1. ZrTi2N3 (P-3m1): LDA calculated band gap 0.00 eV
2. CsK₃SeS₅ (Cm): HSE06 calculated band gap 2.28 eV
3. NaLiBaSrH6 (I-4m2): HSE06 calculated band gap 2.87 eV
4. (112̄0) BaSrPI surface (R3m), 9.2 Å film: HSE06@PBE calculated band gap 1.97 eV
5. TiNb₂N₃ (Cmcm): r2SCAN calculated band gap 0.00 eV
6. HfNi, slab model of the (001) surface, about 8 Å thick: LDA calculated band gap 0.00 eV
7. ordered W₀.₅Mo₀.₅O₃ (Pm): rev-vdW-DF2 calculated band gap 1.36 eV
8. Hg₂MnReO₆ (Fm3̄m): HSE06 (remark: not the ground state) calculated band gap 0.00 eV
9. (110) AlTaO₄ surface (I4₁md), 6.9 Å film: HSE06@PBE calculated band gap 5.39 eV
10. alpha-CdSO4 (Pmn21): r2SCAN+D3(BJ) calculated band gap 3.72 eV
11. Ca₂ScVO₆ (I4/m): HSE06 calculated band gap 2.92 eV
12. TaSi₂, slab model of the (0001) surface, about 9 Å thick, with Nb for the outermost Ta: PBE calculated band gap 0.00 eV
13. (112̄0) wurtzite MgTe surface, 16.0 Å film: HSE06@PBE calculated band gap 3.39 eV; vs measured: bulk MgTe (β, wurtzite, P63mc): band gap = 3.49 eV (direct)
14. Bi₂S₂Se (P2/m): RPBE+D3 calculated band gap 0.55 eV
15. NbSSe (P3̄m1), two-dimensional crystal, 2 layers: PBEsol calculated band gap 0.00 eV
16. (100) HfO₂ surface (P4₂/nmc), 5.3 Å film: PBE0@PBE calculated band gap 4.83 eV; vs measured: bulk HfO2 (P21/c): band gap = 5.9 eV
17. Pb₂HfZrO₆ (P4mm): PW91 calculated band gap 2.22 eV
18. (112̄0) BaGa₄Sn surface (P3m1), 9.5 Å film: PBEsol calculated band gap 0.00 eV
19. (001) rutile VO₂ surface, 7.1 Å film: optB86b-vdW+U calculated band gap 0.24 eV; vs measured: bulk VO2 (monoclinic): band gap = 0.7 eV (semiconducting phase below 68 C)
20. Al, slab model of the (111) surface, about 9 Å thick: PBEsol+SOC calculated band gap 0.00 eV
21. (110) Ni₃Cd₂Sn₂ surface (C2/m), 3.9 Å film: PBE calculated band gap 0.00 eV
22. (010) CoNiGe₂ surface (Pmn2₁), 10.5 Å film: PBEsol calculated band gap 0.00 eV
23. stishovite (SiO₂) (P4₂/mnm): PBEsol calculated band gap 5.02 eV; vs measured: optical gap = 8.75 eV (single crystal, 290 K, optical absorption threshold)
24. Sb2SeTe2 (R3m): r2SCAN+rVV10 calculated band gap 0.45 eV; vs measured: Sb2SeTe2 (alloy, R-3m): band gap = 0.38 eV (4.2 K, infrared transmission)